Relaxed structures from a DFT study of Ba on Al's site in MgAl2O4 (Fd-3m)

They can include metastable forms and reference structures, such as a clean host or a free molecule. Learned potentials proposed many of the starting structures, and made any amorphous part.

A periodic cell (Al23BaMg12O48, charge +3), relaxed in DD-RSH-CAM with forces of up to 0.13 eV/Å left:
84
Lattice="-8.0847 -4.0424 4.0424 -4.0424 4.0424 8.0847 -4.0424 8.0847 -4.0424" pbc="T T T"
O -5.854 6.158 -1.941
Al -3.905 6.331 -1.936
O -3.758 4.255 -1.714
O -9.93 4.022 -0.14
O -4.135 6.213 -0.088
O -5.96 7.931 -0.111
Al -2.011 1.993 0.043
Al -8.063 4.04 -0.024
Al -6.037 6.031 -0.003
O -6.175 4.136 0.089
O -7.924 5.97 0.135
O -3.885 1.872 0.152
Mg -11.125 5.071 0.938
Mg -7.093 1.01 1.009
Mg -6.95 9.181 0.963
O -10.107 1.823 1.839
O -7.946 4.056 1.847
O -3.902 0.054 1.906
O -2.135 1.881 1.935
O -6.144 5.839 1.9
Al -2.014 0.01 2.023
Al -6.028 3.976 2.018
Al -8.013 5.88 2.031
O -9.922 6.257 2.021
O -8.194 -0.098 2.146
Al -4.02 1.98 2.053
O -5.923 2.095 2.122
O -4.144 3.892 2.146
O -12.209 4.055 2.207
Al -9.983 0.04 2.284
O -7.52 8.044 2.508
Mg -5.005 6.991 2.909
Mg -5.049 -1.014 3.05
Mg -9.025 3.007 3.041
O -6.521 8.161 3.497
O -8.344 5.827 3.818
O -10.392 7.871 3.759
O -8.218 -1.898 3.895
O -4.149 2.1 3.945
O -5.932 3.885 3.936
Al -10.192 5.8 3.902
O -9.956 -0.111 4.038
Al -8.085 -0.002 4.046
Al -6.035 2.013 4.044
Al -4.039 4.042 4.039
Al -12.187 4.043 4.103
O -10.289 4.032 4.123
O -12.038 5.916 4.134
O -6.185 0.095 4.155
O -7.936 1.894 4.176
O -7.863 10.343 4.305
Ba -8.667 8.078 4.641
Mg -7.053 5.007 5.038
Mg -11.133 1.011 5.102
Mg -11.336 9.312 5.18
Al -6.322 -0.039 5.946
O -8.075 0.109 5.917
O -3.938 4.198 5.931
O -10.184 5.967 5.854
O -6.128 1.8 5.989
O -12.015 4.195 5.958
Al -12.123 6.096 6.035
Al -8.125 2.048 6.054
Al -10.107 4.031 6.055
O -14.022 6.291 6.138
O -5.991 6.287 6.127
O -10.018 2.161 6.177
O -8.19 3.925 6.163
O -12.212 7.993 6.174
Mg -9.145 -1.011 7.09
Mg -5.036 3.073 7.055
Mg -9.238 6.843 7.309
O -8.236 2.168 7.929
O -9.99 3.99 7.944
O -12.259 6.154 7.921
Al -14.162 6.232 8.008
Al -10.137 2.061 8.063
Al -8.076 4.041 8.078
O -10.23 0.151 8.185
O -12.03 1.943 8.191
O -6.163 4.159 8.191
O -10.209 1.946 9.966
Al -10.101 0.065 10.07
Al -12.128 2.028 10.078

A periodic cell (Al23BaMg12O48, charge +3), relaxed in DD-RSH-CAM with forces of up to 0.22 eV/Å left:
84
Lattice="-8.0847 -4.0424 4.0424 -4.0424 4.0424 8.0847 -4.0424 8.0847 -4.0424" pbc="T T T"
O -5.832 6.153 -1.954
Al -3.928 6.336 -1.962
Al -6.055 8.093 -2.019
O -3.815 4.2 -1.45
O -9.93 4.025 -0.133
O -4.12 6.21 -0.094
O -5.936 7.919 -0.134
Al -8.066 4.04 -0.018
Al -6.022 6.015 -0.005
Al -2.023 1.985 0.064
O -6.189 4.119 0.093
O -7.914 5.974 0.144
O -3.898 1.859 0.169
Mg -11.108 5.091 0.948
Mg -6.912 9.186 0.923
Mg -7.11 1.008 1.007
O -10.167 1.765 1.821
O -7.952 4.055 1.845
O -3.901 0.041 1.917
O -2.139 1.874 1.95
O -6.104 5.804 1.893
Al -6.028 3.958 2.014
Al -7.963 5.901 2.038
Al -4.027 1.972 2.059
O -5.932 2.08 2.127
O -9.903 6.318 2.081
O -8.206 -0.094 2.159
O -4.141 3.878 2.152
O -12.197 4.058 2.194
Al -9.997 0.024 2.326
O -7.414 7.985 2.371
Mg -4.967 6.985 2.872
Mg -9.034 2.99 3.025
Mg -5.049 -1.009 3.068
O -6.401 8.201 3.385
O -8.304 5.782 3.817
O -10.669 7.926 3.816
O -8.227 -1.9 3.899
O -4.15 2.091 3.948
O -5.928 3.873 3.943
Al -10.163 5.791 3.929
Al -8.087 -0.001 4.045
Al -6.035 2.007 4.046
Al -4.041 4.042 4.041
O -9.954 -0.117 4.073
Al -12.171 4.041 4.088
O -10.278 4.027 4.113
O -12.03 5.916 4.119
O -6.201 0.093 4.165
O -7.94 1.898 4.186
O -7.86 10.384 4.264
Ba -8.523 8.079 4.489
Mg -7.044 4.988 5.047
Mg -11.14 1.008 5.119
Mg -11.34 9.33 5.202
O -10.171 5.973 5.833
O -8.112 0.116 5.913
O -11.992 4.207 5.936
O -3.944 4.211 5.928
Al -6.364 -0.024 5.956
O -6.135 1.79 6.009
Al -12.12 6.112 6.022
Al -8.147 2.056 6.067
Al -10.107 4.032 6.056
O -14.017 6.324 6.1
O -6.009 6.295 6.135
O -10.033 2.167 6.182
O -8.193 3.925 6.172
O -12.218 8.008 6.19
Mg -5.045 3.095 7.046
Mg -9.161 -1.009 7.098
Mg -9.244 6.837 7.302
O -8.252 2.182 7.941
O -10.001 4 7.944
O -12.269 6.151 7.913
Al -14.165 6.219 7.959
Al -10.142 2.069 8.07
Al -8.088 4.042 8.089
O -10.236 0.164 8.184
O -12.032 1.951 8.193
O -6.17 4.158 8.195
O -10.212 1.961 9.975
Al -10.098 0.083 10.071
Al -12.13 2.034 10.078

A periodic cell (Al23BaMg12O48, charge +2, net moment 3 μB), relaxed in DD-RSH-CAM with forces of up to 0.16 eV/Å left:
84
Lattice="-8.0847 -4.0424 4.0424 -4.0424 4.0424 8.0847 -4.0424 8.0847 -4.0424" pbc="T T T"
Al -6.077 8.057 -2.017
O -5.904 6.132 -1.904
Al -3.998 6.117 -1.789
O -9.932 3.995 -0.107
Al -7.999 4.043 -0.059
O -5.963 7.935 -0.114
Al -2.042 2.008 0.033
Al -6.08 6.058 0.027
O -4.178 6.214 0.024
O -3.932 1.897 0.143
O -6.141 4.175 0.125
O -7.968 5.905 0.077
Mg -6.947 9.222 0.859
Mg -7.04 1.002 1.04
Mg -11.189 5.016 0.97
O -8.305 7.86 1.638
O -7.96 4.045 1.835
O -3.932 0.087 1.926
O -2.146 1.88 1.939
O -10.17 1.958 1.948
Al -8.181 5.833 1.939
O -6.259 5.947 1.949
Al -4.048 2.005 2.032
Al -6.057 4.005 2.034
O -10.062 6.117 2.057
O -8.206 -0.099 2.159
Al -10.064 0.042 2.221
O -5.938 2.12 2.155
O -12.245 3.917 2.179
O -4.17 3.933 2.156
Mg -4.914 6.936 2.925
Mg -5.072 -1.029 3.025
Mg -9.059 3.078 3.105
O -8.326 5.852 3.786
O -10.316 7.845 3.8
O -8.237 -1.928 3.907
O -4.172 2.14 3.931
Ba -8.008 8.172 3.899
O -9.965 -0.121 4.012
Al -8.108 -0.003 4.044
Al -6.071 2.002 4.05
O -5.956 3.905 3.954
Al -4.047 4.035 4.047
Al -10.205 5.968 3.994
O -6.232 0.081 4.138
Al -12.163 4.041 4.106
O -7.962 1.914 4.182
O -10.292 4.111 4.178
O -12.102 5.894 4.183
O -7.874 10.47 4.27
Mg -11.109 0.986 5.099
Mg -7.101 5.011 5.051
Mg -11.171 9.089 5.056
O -8.075 0.105 5.903
O -10.2 5.963 5.919
Al -6.288 -0.093 5.992
O -6.174 1.825 5.982
O -12.013 4.182 5.992
O -3.938 4.164 5.951
Al -8.124 2.018 6.075
Al -10.104 4.044 6.083
Al -12.104 6.057 6.069
O -10.016 2.139 6.204
O -8.196 3.911 6.196
O -5.997 6.217 6.165
O -12.254 7.939 6.164
O -7.859 8.322 6.247
O -14.073 6.144 6.292
Mg -5.195 3.167 6.959
Mg -9.108 -1.014 7.082
Mg -9.086 7.059 7.121
O -8.217 2.128 7.976
O -9.996 3.93 7.982
O -12.146 6.209 7.969
Al -10.106 2.014 8.101
Al -8.108 4.035 8.109
O -10.228 0.079 8.224
O -12.006 1.886 8.216
O -6.201 4.158 8.216
Al -13.939 6.255 8.191
O -13.798 4.255 8.31
O -10.232 1.902 9.994
Al -10.116 0.015 10.112
Al -12.143 2.022 10.105

A periodic cell (Al23BaMg12O48, charge +3), relaxed in HSE06 with forces of up to 0.30 eV/Å left:
84
Lattice="-8.0847 -4.0424 4.0424 -4.0424 4.0424 8.0847 -4.0424 8.0847 -4.0424" pbc="T T T"
O -5.843 6.139 -1.954
Al -6.053 8.082 -2.023
Al -3.918 6.314 -1.943
O -3.798 4.267 -1.504
O -9.934 4.03 -0.131
O -4.127 6.206 -0.069
O -5.95 7.919 -0.121
Al -8.065 4.041 -0.019
Al -6.033 6.016 -0.005
Al -2.015 1.99 0.051
O -6.181 4.122 0.091
O -7.923 5.98 0.142
O -3.892 1.872 0.157
Mg -6.924 9.191 0.922
Mg -7.1 1.015 1.004
Mg -11.114 5.08 0.951
O -10.131 1.803 1.826
O -7.953 4.051 1.85
O -3.904 0.042 1.914
O -2.13 1.874 1.947
O -6.114 5.821 1.902
Al -6.032 3.961 2.019
Al -7.983 5.9 2.035
O -9.909 6.279 2.046
O -8.204 -0.087 2.145
Al -4.025 1.971 2.054
O -5.932 2.078 2.131
O -4.139 3.882 2.146
O -12.198 4.053 2.199
Al -10.008 0.036 2.302
O -7.449 7.998 2.401
Mg -4.964 6.979 2.883
Mg -9.036 3.003 3.03
Mg -5.045 -1.016 3.059
O -6.435 8.18 3.416
O -8.314 5.803 3.822
O -10.619 7.859 3.8
O -8.216 -1.901 3.902
O -5.933 3.878 3.947
Al -10.181 5.815 3.919
Al -8.076 -0.001 4.036
O -4.15 2.093 3.951
Al -4.041 4.042 4.042
O -9.957 -0.114 4.065
Al -6.036 2.004 4.052
Al -12.178 4.042 4.094
O -10.282 4.033 4.114
O -12.055 5.921 4.128
O -6.185 0.086 4.164
O -7.944 1.899 4.175
O -7.864 10.364 4.275
Ba -8.579 8.077 4.532
Mg -7.044 4.999 5.043
Mg -11.136 1.004 5.116
Mg -11.322 9.296 5.169
O -10.172 5.987 5.845
O -8.105 0.113 5.917
O -3.946 4.205 5.934
Al -6.342 -0.037 5.968
O -6.121 1.791 6.015
O -12.004 4.208 5.951
Al -12.121 6.111 6.034
Al -8.134 2.051 6.058
Al -10.102 4.044 6.054
O -14.027 6.307 6.113
O -6.015 6.293 6.123
O -10.03 2.168 6.173
O -8.187 3.929 6.164
O -12.216 8.005 6.182
Mg -5.041 3.083 7.046
Mg -9.157 -1.005 7.095
Mg -9.211 6.872 7.282
O -8.241 2.17 7.935
O -9.998 3.999 7.947
O -12.267 6.146 7.924
Al -14.161 6.222 7.983
Al -10.138 2.07 8.068
Al -8.082 4.042 8.084
O -10.23 0.16 8.182
O -12.035 1.949 8.193
O -6.162 4.154 8.188
O -10.214 1.963 9.976
Al -10.102 0.081 10.076
Al -12.135 2.037 10.079

A periodic cell (Al23BaMg12O48, charge +2, net moment 1 μB), relaxed in HSE06 with forces of up to 0.14 eV/Å left:
84
Lattice="-8.0847 -4.0424 4.0424 -4.0424 4.0424 8.0847 -4.0424 8.0847 -4.0424" pbc="T T T"
O -5.904 6.142 -1.918
Al -3.987 6.151 -1.848
O -9.934 3.984 -0.108
Al -8.015 4.036 -0.057
O -5.976 7.942 -0.111
Al -2.039 2.017 0.02
O -7.969 5.91 0.047
Al -6.07 6.059 0.016
O -4.171 6.208 -0.007
O -3.936 1.901 0.128
O -6.143 4.172 0.121
Mg -6.999 9.177 0.904
Mg -7.051 1.001 1.03
Mg -11.185 5.002 0.962
O -8.31 7.849 1.717
O -3.935 0.092 1.92
O -2.146 1.894 1.929
O -7.966 4.073 1.851
Al -8.171 5.886 1.904
O -6.251 5.967 1.948
Al -2.036 -0.013 2.021
O -10.159 1.965 1.976
Al -4.048 2.014 2.027
Al -6.059 4.022 2.035
O -5.946 2.124 2.143
O -4.166 3.939 2.145
O -10.065 6.107 2.072
O -8.174 -0.103 2.164
Al -10.033 0.052 2.165
O -12.25 3.956 2.191
Mg -5.067 -1.02 3.017
Mg -4.966 6.994 2.98
Mg -9.045 3.071 3.103
O -8.318 5.858 3.809
O -10.321 7.852 3.825
O -8.226 -1.924 3.914
O -4.167 2.137 3.932
O -9.971 -0.108 3.991
Al -8.105 -0.005 4.048
Al -6.061 2.01 4.048
O -5.958 3.915 3.951
Al -4.044 4.037 4.045
Al -10.23 5.944 3.994
Ba -8.059 8.136 3.96
O -6.216 0.085 4.118
Al -12.176 4.036 4.107
O -7.955 1.911 4.185
O -10.279 4.101 4.173
O -12.1 5.907 4.177
O -7.86 10.38 4.283
Mg -11.113 0.998 5.087
Mg -7.063 5.004 5.083
Mg -11.181 9.124 5.087
O -8.047 0.093 5.92
O -10.2 5.966 5.91
Al -6.233 -0.09 5.962
O -6.152 1.827 5.993
O -12.016 4.172 5.991
O -3.94 4.157 5.958
Al -8.104 2.013 6.081
Al -10.103 4.037 6.083
Al -12.124 6.054 6.073
O -10.007 2.132 6.194
O -8.192 3.914 6.187
O -5.99 6.221 6.161
O -12.248 7.94 6.153
O -7.874 8.309 6.25
O -14.075 6.137 6.267
Mg -5.13 3.115 7.017
Mg -9.118 -1.017 7.077
Mg -9.111 7.043 7.125
O -8.207 2.128 7.978
O -9.998 3.934 7.981
O -12.153 6.205 7.971
Al -10.108 2.013 8.095
Al -8.101 4.037 8.101
O -10.224 0.084 8.214
O -12.012 1.893 8.209
O -6.19 4.157 8.203
Al -13.983 6.21 8.185
O -13.894 4.261 8.308
O -10.222 1.9 9.993
Al -10.118 0.001 10.109
Al -12.135 2.019 10.103

A periodic cell (Al23BaMg12O48, charge +1), relaxed in HSE06 with forces of up to 0.12 eV/Å left:
84
Lattice="-8.0847 -4.0424 4.0424 -4.0424 4.0424 8.0847 -4.0424 8.0847 -4.0424" pbc="T T T"
O -5.882 6.167 -1.95
Al -3.943 6.27 -1.919
O -3.817 4.292 -1.728
O -9.891 4.011 -0.148
Al -8.019 4.041 -0.064
O -6 7.951 -0.099
Al -2.03 2.025 -0.012
O -7.94 5.913 0.035
Al -6.059 6.06 -0.003
O -4.175 6.212 -0.045
O -3.923 1.899 0.116
O -6.128 4.175 0.097
Mg -11.188 4.953 0.921
Mg -7.064 1.018 1.008
Mg -7.07 9.115 0.984
O -7.936 4.071 1.807
O -8.306 7.835 1.842
O -3.924 0.094 1.907
O -2.144 1.915 1.906
Al -8.143 5.917 1.925
O -6.209 5.955 1.932
Al -2.029 0.016 2.024
O -10.127 1.993 1.998
Al -4.036 2.019 2.022
Al -6.046 4.036 2.014
O -10.082 6.088 2.043
Al -9.956 0.096 2.109
O -5.931 2.129 2.121
O -4.144 3.938 2.127
O -8.134 -0.103 2.165
O -12.266 4.038 2.237
Mg -5.05 -1.021 3.023
Mg -5.025 7.052 3.03
Mg -9.004 3.128 3.104
O -8.347 5.726 3.777
O -10.397 7.833 3.818
O -8.221 -1.926 3.898
O -4.147 2.13 3.924
O -5.934 3.912 3.93
Al -10.206 5.855 3.944
O -9.958 -0.096 3.965
Al -8.075 -0.002 4.034
Al -6.044 2.018 4.036
Al -4.029 4.041 4.031
O -6.206 0.099 4.094
Al -12.206 4.041 4.123
Ba -8.166 8.081 4.124
O -7.939 1.923 4.18
O -10.321 4.045 4.183
O -12.08 5.912 4.175
O -5.884 8.332 4.265
O -7.818 10.438 4.306
Mg -7.063 4.994 5.049
Mg -11.109 1.021 5.06
Mg -11.201 9.172 5.105
Al -6.15 -0.099 5.916
O -8.005 0.093 5.916
O -3.929 4.17 5.936
O -10.175 5.958 5.883
O -6.128 1.84 5.986
O -12.027 4.173 6.001
Al -8.072 2.014 6.074
Al -10.107 4.024 6.073
Al -12.123 6.064 6.06
O -5.985 6.242 6.129
O -12.222 7.949 6.129
O -9.989 2.124 6.188
O -8.186 3.914 6.179
O -14.058 6.168 6.211
Mg -9.101 -1.024 7.068
Mg -5.047 3.087 7.065
Mg -9.146 6.995 7.16
O -12.16 6.21 7.94
O -8.2 2.141 7.967
O -9.991 3.946 7.967
Al -10.106 2.02 8.08
Al -8.084 4.041 8.085
Al -14.051 6.207 8.145
O -10.21 0.101 8.188
O -12.008 1.909 8.191
O -6.178 4.168 8.187
O -10.205 1.91 9.975
Al -10.098 0.003 10.089
Al -12.12 2.022 10.087

A periodic cell (Al23BaMg12O48, charge +2, net moment 3 μB), relaxed in DD-RSH-CAM with forces of up to 0.22 eV/Å left:
84
Lattice="-8.0847 -4.0424 4.0424 -4.0424 4.0424 8.0847 -4.0424 8.0847 -4.0424" pbc="T T T"
Al -6.062 8.073 -2.017
O -5.889 6.156 -1.893
Al -3.958 6.135 -1.772
O -9.929 3.942 -0.1
O -5.963 7.951 -0.105
Al -2.037 2.018 0.007
Al -8.011 4.032 -0.037
O -4.18 6.221 0.032
O -3.933 1.892 0.134
O -6.143 4.188 0.13
O -7.971 5.916 0.088
Al -6.066 6.066 0.053
Mg -6.955 9.224 0.877
Mg -7.056 0.983 1.029
Mg -11.167 4.992 0.971
O -8.303 7.855 1.647
O -3.925 0.077 1.918
O -2.15 1.881 1.926
O -7.952 4.056 1.852
O -10.165 1.979 1.972
Al -4.048 2.003 2.022
Al -6.044 4.016 2.032
Al -8.143 5.846 1.961
O -6.244 5.958 1.965
Al -10.039 0.043 2.102
O -5.94 2.119 2.141
O -4.164 3.922 2.148
O -10.058 6.138 2.082
O -8.169 -0.121 2.175
O -12.237 3.94 2.208
Mg -5.07 -1.029 3.012
Mg -5.004 7.066 3.049
Mg -9.035 3.049 3.103
O -8.341 5.869 3.798
O -10.487 7.852 3.833
O -8.224 -1.943 3.916
O -4.172 2.134 3.923
Ba -8.183 8.228 3.947
O -9.964 -0.122 3.97
Al -8.125 -0.014 4.014
Al -6.063 2.008 4.025
O -5.952 3.901 3.955
Al -4.042 4.043 4.036
Al -10.175 5.847 3.999
O -6.23 0.081 4.091
Al -12.173 4.032 4.125
O -7.944 1.902 4.196
O -10.286 4.056 4.187
O -12.05 5.918 4.168
O -5.875 8.336 4.267
O -7.872 10.501 4.266
Mg -7.097 5.028 5.042
Mg -11.111 0.983 5.083
Mg -11.254 9.222 5.181
Al -6.262 -0.106 5.874
O -8.046 0.081 5.911
O -3.927 4.159 5.938
O -10.175 5.957 5.896
O -6.146 1.785 5.994
O -12.007 4.189 5.994
Al -8.115 2.009 6.075
Al -10.105 4.016 6.095
Al -12.088 6.066 6.073
Al -14.156 8.075 6.076
O -9.999 2.119 6.199
O -8.184 3.901 6.188
O -14.035 6.156 6.249
O -5.978 6.193 6.162
O -12.243 7.95 6.173
O -7.87 8.334 6.256
Mg -5.192 3.184 6.946
Mg -9.128 -1.029 7.068
Mg -9.086 7.069 7.131
O -8.215 2.133 7.967
O -9.99 3.921 7.976
O -12.106 6.221 7.958
Al -10.117 2.004 8.091
Al -8.102 4.043 8.099
O -10.222 0.077 8.214
O -12.005 1.892 8.205
O -6.199 4.158 8.213
Al -13.91 6.14 8.182
O -10.213 1.883 9.988
Al -12.133 2.019 10.101

A periodic cell (Al23BaMg12O48, charge +1, net moment 2 μB), relaxed in DD-RSH-CAM:
84
Lattice="-8.0847 -4.0424 4.0424 -4.0424 4.0424 8.0847 -4.0424 8.0847 -4.0424" pbc="T T T"
O -5.868 6.177 -1.948
Al -3.932 6.316 -1.923
O -3.811 4.271 -1.635
O -9.891 3.986 -0.149
Al -8.029 4.041 -0.054
O -4.172 6.218 -0.063
O -5.992 7.95 -0.106
Al -2.023 2.025 -0.02
O -7.934 5.903 0.022
Al -6.056 6.062 0.003
O -3.915 1.89 0.121
O -6.134 4.182 0.103
Mg -11.176 4.96 0.917
Mg -7.065 1.011 1.007
Mg -7.098 9.087 0.99
O -7.934 4.095 1.809
O -8.33 7.827 1.844
O -3.916 0.093 1.9
O -2.148 1.914 1.896
Al -8.138 5.95 1.92
O -6.202 5.96 1.924
Al -2.028 0.027 2.023
O -10.138 1.982 2.006
Al -4.033 2.022 2.022
Al -6.046 4.05 2.014
Al -9.903 0.088 2.08
O -5.926 2.141 2.111
O -4.144 3.936 2.125
O -10.088 6.099 2.053
O -8.11 -0.114 2.176
O -12.266 4.054 2.24
Mg -5.048 -1.015 3.024
Mg -9.001 3.121 3.092
Mg -5.032 7.079 3.057
O -8.358 5.729 3.773
O -10.489 7.848 3.813
O -8.22 -1.929 3.893
O -9.952 -0.095 3.943
O -4.151 2.133 3.913
O -5.927 3.913 3.921
Al -10.202 5.81 3.933
Al -8.077 -0.002 4.034
Al -6.045 2.027 4.024
Al -4.024 4.041 4.026
O -6.217 0.111 4.068
Al -12.211 4.041 4.128
O -7.934 1.926 4.179
O -10.323 4.029 4.182
O -12.063 5.908 4.174
Ba -8.232 8.085 4.188
O -5.889 8.339 4.288
O -7.813 10.444 4.318
Mg -7.066 4.99 5.04
Mg -11.102 1.027 5.062
Mg -11.253 9.226 5.161
Al -6.123 -0.094 5.86
O -7.985 0.091 5.909
O -3.919 4.168 5.928
O -10.179 5.946 5.87
O -6.13 1.844 5.973
O -12.02 4.173 5.994
Al -14.138 8.074 6.048
Al -8.063 2.014 6.067
Al -10.107 4.013 6.071
Al -12.128 6.061 6.058
O -5.969 6.236 6.133
O -12.228 7.941 6.135
O -9.979 2.125 6.191
O -8.187 3.909 6.18
O -14.05 6.164 6.204
Mg -9.103 -1.03 7.06
Mg -5.04 3.094 7.066
Mg -9.202 6.94 7.211
O -12.147 6.221 7.936
O -8.205 2.149 7.959
O -9.983 3.946 7.959
Al -10.105 2.017 8.077
Al -8.079 4.041 8.08
Al -14.044 6.174 8.14
O -10.208 0.103 8.188
O -11.996 1.906 8.195
O -6.179 4.172 8.189
O -10.194 1.898 9.97
Al -12.107 2.012 10.088
